Calculated properties

According to HISS, MgHf3As4 [Pm-3m] (remark: without LO-TO splitting) has a highest optical phonon frequency at Γ of 258 1/cm.

At the PET-MAD-S 1.6 (machine-learned potential) level, CaAg2Ga4 [I4/mmm] (remark: without LO-TO splitting) shows a highest optical phonon frequency at Γ of 228 1/cm.

According to PET-MAD-S 1.6 (machine-learned potential), BHf3In [Pm-3m] (remark: without LO-TO splitting) has a highest optical phonon frequency at Γ of 560 1/cm.

At the r²SCAN level, AuIr4Lu [F-43m] (remark: without LO-TO splitting) shows a highest optical phonon frequency at Γ of 254 1/cm.

At the HSE06 level, NaAu2PSe4 [I222] (at 1.5 GPa) (remark: without LO-TO splitting) shows a highest optical phonon frequency at Γ of 449 1/cm.

According to GGA-PBEsol, F6RuV [R-3] (remark: without LO-TO splitting) has a highest optical phonon frequency at Γ of 536 1/cm.

According to r²SCAN, CdK2O4Zr [I-4] (remark: without LO-TO splitting) has a highest optical phonon frequency at Γ of 718 1/cm.

At the GGA-PBEsol level, Au3S3SeV [R3m] (remark: without LO-TO splitting) shows a highest optical phonon frequency at Γ of 367 1/cm.

According to MACE-MPA-0 (machine-learned potential), BaMg2P2O8 [P-3] (remark: without LO-TO splitting) has a highest optical phonon frequency at Γ of 1129 1/cm.

At the HSE06 level, Zr5Li [P4/mmm] (remark: without LO-TO splitting) shows a highest optical phonon frequency at Γ of 354 1/cm.

According to HSE06+D3, F [R-3m] (remark: without LO-TO splitting) has a highest optical phonon frequency at Γ of 1100 1/cm.

At the HSE06 level, Cu4S3O [I-42m] (remark: without LO-TO splitting) shows a highest optical phonon frequency at Γ of 397 1/cm.

At the r²SCAN level, AlCu2Pt2 [I4/mmm] (remark: without LO-TO splitting) shows a highest optical phonon frequency at Γ of 355 1/cm.

At the PET-OMAD-S (machine-learned potential) level, ScSn [Cmcm] (remark: without LO-TO splitting) shows a highest optical phonon frequency at Γ of 234 1/cm.

According to GGA-PBEsol, AsKLiNa [R3m] (remark: without LO-TO splitting) has a highest optical phonon frequency at Γ of 322 1/cm.

According to GGA-PBEsol, AsGaInP [I212121] (remark: without LO-TO splitting) has a highest optical phonon frequency at Γ of 340 1/cm.

According to GGA-PBEsol, La2AgAuIn2Ga4 [C2] (+1.6% biaxial strain in the (001) plane) (remark: without LO-TO splitting) has a highest optical phonon frequency at Γ of 223 1/cm.

At the GGA-PBEsol level, Al2As2InN [I-4m2] (remark: without LO-TO splitting) shows a highest optical phonon frequency at Γ of 434 1/cm.

According to r²SCAN, Ge4Sn [R3m] (external pressure of 3 GPa) (remark: without LO-TO splitting) has a highest optical phonon frequency at Γ of 295 1/cm.

According to r²SCAN, InRhTi4 [P4/mmm] (remark: without LO-TO splitting) has a highest optical phonon frequency at Γ of 316 1/cm.

At the GGA-PBEsol level, AgIn2Ni3 [P6/mmm] (remark: without LO-TO splitting) shows a highest optical phonon frequency at Γ of 250 1/cm.

At the rVV10 level, WOCl4 [P-1] (remark: without LO-TO splitting) shows a highest optical phonon frequency at Γ of 991 1/cm.

At the r²SCAN level, BaGe3Pd [I4mm] (-3% [110] uniaxial strain, lateral dimensions fixed) (remark: without LO-TO splitting) shows a highest optical phonon frequency at Γ of 213 1/cm.

In experiments on Bi4Te3 (R-3m), the highest zone-centre phonon is 132.2 cm⁻¹ (film, 50 nm, Raman). At the GGA-PBEsol level, pilsenite (Bi4Te3) [R-3m] (remark: without LO-TO splitting) shows a highest optical phonon frequency at Γ of 133 1/cm.